Simulation summary

tetragonal GaAlP2 (space group P-4m2, tetragonal), ε_biax = -1% in the (001) plane by TASK -> hole effective mass (harmonic mean over directions) 0.308 mₑ
orthorhombic barium monogermanide (space group Cmcm, orthorhombic), [100] axis strained uniaxially by +1% by PBE -> longest center-to-vertex distance in the Ge coordination polyhedron 2.680 angstrom, average transverse strain -0.306 %
L10 NiFe, [001] axis strained uniaxially by -0.75% by CHGNet 0.3.0 (machine-learned potential) (remark: without LO-TO splitting) -> highest Γ-point phonon frequency 154 1/cm
tetragonal PbHg3SeTe3 (space group P4/mmm, tetragonal) by optB86b-vdW -> computed E_gap 0.00 eV
trigonal Al2Cu (space group P-3m1, trigonal), ε_biax = +1.5% in the (11-20) plane by PBEsol (remark: without LO-TO splitting) -> highest Γ-point phonon frequency 330 1/cm
monoclinic Ti3Hf2C2N3 (space group Cm, monoclinic), ε_biax = -3% in the (010) plane by PBEsol -> volume 10.0 Å3/atom
hexagonal W3Mo2N5 (space group P-6m2, hexagonal) by PET-MAD-S 1.6 (machine-learned potential) -> ΔEf -0.30 eV atom⁻¹
monoclinic La2LuScO6 (space group Pm, monoclinic) by HSEsol -> computed E_gap 4.85 eV
monoclinic ScInN2 (space group C2/m, monoclinic), -2.25% biaxial strain parallel to (001), zero out-of-plane strain by r2SCAN -> me* 0.47 mₑ
beta-cobalt by PBE -> second-order elastic constant C12 175.8 GPa, second-order elastic constant C44 145.8 GPa, largest on-site spin moment 1.639 Bohr magnetons, VRH Poisson's ratio 0.296, polycrystalline P-wave velocity 6.237 km s⁻¹, transverse elastic wave velocity in the polycrystal 3.357 km s⁻¹; vs experiment: C12 = 160 GPa (298 K), C44 = 92 GPa (298 K), Poisson's ratio = 0.337 (β (fcc), 298 K); Co (P63/mmc): longitudinal speed of sound = 5.73 km/s (polycrystal); Co (cubic close-packed (fcc), nanocrystalline, Fm-3m): ordered moment = 1.8 μB (film, 21.6 nm, for Co, 300 K, SQUID magnetometry); Co (hcp, P63/mmc): transverse speed of sound = 3037 m/s, or 3.037 km/s (polycrystal)
fluorite-type cobalt disilicide, ε_biax = -1% in the (001) plane by PW91 -> lowest Γ-point phonon frequency excluding acoustic modes (imaginary reported as negative) 323.0 1/cm
Hg2AsBr (space group P3m1), on the lattice of Cd2AsBr by PBE -> average DOS within approximately ±0.2 eV of the Fermi level 0.151 states/eV per atom, mean carrier speed at the Fermi energy 3.292 10⁵ m/s
wurtzite boron phosphide by PBEsol -> computed minimum direct band gap 2.690 eV; vs experiment: BP (F-43m): smallest direct gap = 4.25 eV (film, photo- and electroreflectance)
tetragonal BaSrRu2O6 (space group P4/mmm, tetragonal) by PBE -> volume 12.9 Å3/atom
B1 tantalum carbide, [001] axis strained uniaxially by -1.5% by PBEsol (remark: without LO-TO splitting) -> highest Γ-point phonon frequency 615 1/cm
tetragonal Sr4Sb2O (space group I4/mmm, tetragonal), same cell size and shape as Ba4Sb2O by PBE (remark: doubtful) -> average electronic part of the relative permittivity 9.325, mean long-wavelength refractive index 3.054